DFT results

Task: estimate the HSE06 result for triclinic bismuth manganese palladium oxide Bi2MnPd3O8 in No. 2.
Answer: sizes of the largest moments within atomic spheres (Mn) 3.17 μB and sizes of the largest moments within atomic spheres (Pd) 0.23 μB

Q: What does HSE06 give for orthorhombic vanadium(III) oxychloride in No. 59?
A: The sizes of the largest moments within atomic spheres (V) is 1.52 μB.
In the lab, VOCl (Pmmn) shows an ordered moment of 1.3 μB (for V, 2 K, neutron powder diffraction).

Q: What does HSE06 give for triclinic strontium vanadium oxide SrVO3 in No. 2?
A: The sizes of the largest moments within atomic spheres (V) is 0.69 μB.

Task: estimate the HSE06 result for tetragonal FeSr2O3Cl in No. 129.
Answer: sizes of the largest moments within atomic spheres (Fe) 3.82 μB and sizes of the largest moments within atomic spheres (O) 0.20 μB
When it is measured, the ordered moment is 3.929 μB (for Fe, 4 K, neutron powder diffraction).

Q: What does HSE06 give for C20H20Cl4CuN14 in P-1?
A: The sizes of the largest moments within atomic spheres (Cu) is 0.67 μB.

Task: estimate the HSE06 result for tetragonal IrRb2Br2F4 in No. 139.
Answer: sizes of the largest moments within atomic spheres (Ir) 0.55 μB

Task: estimate the HSE06 result for tetragonal sodium copper actinium fluoride NaCu2AcF8 in No. 97.
Answer: sizes of the largest moments within atomic spheres (Cu) 0.81 μB

Q: What does HSE06 give for CoPO4 in Pnma?
A: The sizes of the largest moments within atomic spheres (Co) is 3.06 μB and the sizes of the largest moments within atomic spheres (O) is 0.14 μB.
Measurements on it find an ordered moment of 3.1 μB (for Co, neutron powder diffraction).

Task: estimate the HSE06 result for monoclinic indium titanium fluoride InTiF4 in No. 15.
Answer: sizes of the largest moments within atomic spheres (Ti) 0.72 μB

Task: estimate the HSE06 result for Ba4SrMn2O9 in P321.
Answer: sizes of the largest moments within atomic spheres (Mn) 2.65 μB

Task: estimate the HSE06 result for triclinic barium copper fluoride BaCuF6 in No. 2.
Answer: sizes of the largest moments within atomic spheres (Cu) 0.55 μB and sizes of the largest moments within atomic spheres (F) 0.20 μB

Task: estimate the HSE06 result for Ba3CrO5 in I4/mcm.
Answer: sizes of the largest moments within atomic spheres (Cr) 1.51 μB

Q: What does HSE06 give for hexagonal Bi3SiO7 in No. 173?
A: The sizes of the largest moments within atomic spheres (O) is 0.16 μB.

Q: What does HSE06 give for tetragonal sodium iron indium fluoride NaFeInF6 in No. 102?
A: The sizes of the largest moments within atomic spheres (Fe) is 3.49 μB.

Q: What does HSE06 give for cubic rubidium lithium copper chloride Rb2LiCuCl6 in No. 225?
A: The sizes of the largest moments within atomic spheres (Cu) is 0.86 μB and the sizes of the largest moments within atomic spheres (Cl) is 0.14 μB.

Q: What does HSE06 give for monoclinic MgCuGe2O6 in No. 15?
A: The sizes of the largest moments within atomic spheres (Cu) is 0.79 μB.